Q: What does DFT (LDA) give for NiAgCu2 in P2/m (+1% biaxial strain in the (100) plane)?
A: The atomic volume is 12.1 Å^3/atom.

Q: What does DFT-PBEsol give for YRu2Cd3 in P6/mmm?
A: The atomic volume is 19.4 Å^3/atom.

Q: What does DFT-PBEsol give for orthorhombic LaTiO3 in Pnma (-0.8% uniaxial strain along [001])?
A: The atomic volume is 12.0 Å^3/atom.
In experiments on unstrained LaTiO3 (Pnma), the volume is 12.52 Å³/atom (diffraction).

Q: What does DFT-PBEsol give for FeRuZrGe in F-43m, #216?
A: The atomic volume is 14.1 Å^3/atom.

Q: What does DFT (r2SCAN) give for NbHf2Sb in Ama2, #40?
A: The atomic volume is 20.3 Å^3/atom.

Task: estimate the vdW-DF-C09 result for AgBaPO4 in P-421m, #113 (remark: doubtful: it relaxed to a cell whose proportions differ from the given one's by over 8%).
Answer: atomic volume 17.8 Å^3/atom

Q: What does HSE06+D3 give for C7H4BrNS in P21, #4 (at 1.5 GPa)?
A: The atomic volume is 11.7 Å^3/atom.

Task: estimate the EAM (force field) result for CuCo5Pt2 in Cmmm, #65.
Answer: atomic volume 11.9 Å^3/atom

Task: estimate the rev-vdW-DF2 result for HfTaSe4 in P-3m1.
Answer: atomic volume 23.2 Å^3/atom

Q: What does PET-OMat-S (machine-learned potential) give for Cr2VTiN4 in Pmm2, #25 (at 4.5 GPa)?
A: The atomic volume is 8.7 Å^3/atom.

Task: estimate the SevenNet-0 (machine-learned potential) result for IrCo2TiSi5 in P3m1, #156 (-1% biaxial strain in the (0001) plane).
Answer: atomic volume 14.1 Å^3/atom

Task: estimate the HSE06+D3(BJ) result for C6Cl4F8N2O6 in P-1, #2.
Answer: atomic volume 15.2 Å^3/atom

Task: estimate the hybrid DFT (HSE06) result for chalcopyrite copper gallium sulfide.
Answer: atomic volume 18.9 Å^3/atom
When it is measured, the volume is 18.75 Å³/atom (diffraction).

Q: What does DFT (r2SCAN) give for Ag4TeO4S in P213, #198 (at 10 GPa)?
A: The atomic volume is 14.6 Å^3/atom.

Task: estimate the vdW-DF3-opt2 result for sodium zinc fluoride in R3c, #161.
Answer: atomic volume 12.1 Å^3/atom
As measured, NaZnF3 (Pnma) has a volume of 11.72 Å³/atom (293 K, diffraction).

Q: What does DFT-PBEsol give for CoFe3NbZr in R3m, #160?
A: The atomic volume is 12.9 Å^3/atom.

Q: What does SevenNet-l3i5 (machine-learned potential) give for Sr2ScAuO6 in Fm-3m (at 9 GPa)?
A: The atomic volume is 12.7 Å^3/atom.

Task: estimate the DFT-PBEsol result for Zn4CdMgSe6 in P3m1, #156 (-2.25% uniaxial strain along [1-100]).
Answer: atomic volume 23.7 Å^3/atom

Task: estimate the hybrid DFT (HSE06) result for Au4Ge in I4/m, #87.
Answer: atomic volume 17.7 Å^3/atom

Task: estimate the DFT-PBEsol result for Ni3Ti5 in P4/mmm, #123 (-1.2% biaxial strain in the (001) plane).
Answer: atomic volume 13.8 Å^3/atom

Task: estimate the SevenNet-l3i5 (machine-learned potential) result for Ni2Sc in Fd-3m, #227.
Answer: atomic volume 13.7 Å^3/atom
In the lab, it shows a volume of 13.72 Å³/atom (diffraction).

Q: What does MACE-MPA-0 (machine-learned potential) give for Zn2CuRu in Pm-3m, #221?
A: The atomic volume is 13.3 Å^3/atom.

Task: estimate the DFT (r2SCAN) result for AlLuB2O6 in R-3, #148 (+0.8% biaxial strain in the (0001) plane).
Answer: atomic volume 9.6 Å^3/atom

Task: estimate the DFT-PBEsol result for Cu2SnIn in P-6m2, #187.
Answer: atomic volume 18.2 Å^3/atom

Task: estimate the DFT (LDA) result for ZnMg2CdTe4 in Pmm2, #25.
Answer: atomic volume 31.7 Å^3/atom

Task: estimate the SCAN+rVV10 result for antiperovskite AlTi3N (+1.5% biaxial strain in the (111) plane).
Answer: atomic volume 14.1 Å^3/atom

Q: What does rev-vdW-DF2 give for Ga3AsSeS2 in Cm, #8?
A: The atomic volume is 23.3 Å^3/atom.

Task: estimate the MACE-MPA-0 (machine-learned potential) result for Pb2Cd2SeTe3 in Amm2, #38.
Answer: atomic volume 41.0 Å^3/atom

Q: What does r²SCAN+D3(BJ) give for C3H9ISn in P21/m, #11 (remark: doubtful)?
A: The atomic volume is 13.5 Å^3/atom.

Q: What does DFT-PBEsol give for Sc2Ti6N in Fm-3m (+1.5% uniaxial strain along [001])?
A: The atomic volume is 16.3 Å^3/atom.

Q: What does SevenNet-l3i5 (machine-learned potential) give for Ni3IrPt4 in I4/mmm?
A: The atomic volume is 13.9 Å^3/atom.

Task: estimate the r²SCAN+D3(BJ)+SOC result for NaKFrSb in P-3m1, #164.
Answer: atomic volume 41.9 Å^3/atom